Q: What does rigid-ion Morse (force field) give for Mg4Zn3O7 (C2/m) (52% unlike-species pairs, C2/m ordering)?
A: The volume is 9.3 Å³ per atom.

Q: What does DFT (PBEsol) give for TiNbN2 (C2/m) (biaxially strained by -2% in the (001) plane)?
A: The volume is 9.7 Å³ per atom.

Q: What does GFN1-xTB (tight binding) give for MoSi3C4 (P3m1)?
A: The volume is 12.0 Å³ per atom.

Q: What does PET-OMAD-S+D3(BJ) (machine-learned potential) give for ordered Mg0.25Zn0.75O (P3m1) (biaxially strained by -1.2% in the (0001) plane)?
A: The volume is 11.5 Å³ per atom.

Task: estimate the DFT-LDA result for ordered Mg0.5Zn0.5O (Cmmm).
Answer: volume 12.1 Å³ per atom

Q: What does DFT (PBEsol) give for Sr2ZrSnO6 (P4/mmm)?
A: The volume is 13.8 Å³ per atom.

Task: estimate the PBE+D4 result for InAl2As3 (P3m1).
Answer: volume 24.7 Å³ per atom

Q: What does Vashishta (force field) give for high quartz (SiO2) (biaxially strained by +3% in the (10-10) plane)?
A: The volume is 13.8 Å³ per atom.
Experimentally, unstrained SiO2 (P6222) has a volume of 13.23 Å³/atom (diffraction).

Q: What does PET-OMAD-S (machine-learned potential) give for Hf3Nb3C4 (P3m1)?
A: The volume is 14.0 Å³ per atom.

Q: What does PBE+D3 give for BiSb3Se3Te3 (R3m) (+1.6% uniaxial strain parallel to [100])?
A: The volume is 30.9 Å³ per atom.

Q: What does MACE-MPA-0 (machine-learned potential) give for TaMo3 (Pm-3n)?
A: The volume is 16.6 Å³ per atom.

Task: estimate the PET-OMAD-S (machine-learned potential) result for ordered Hg0.5Zn0.5Se (P3m1).
Answer: volume 25.5 Å³ per atom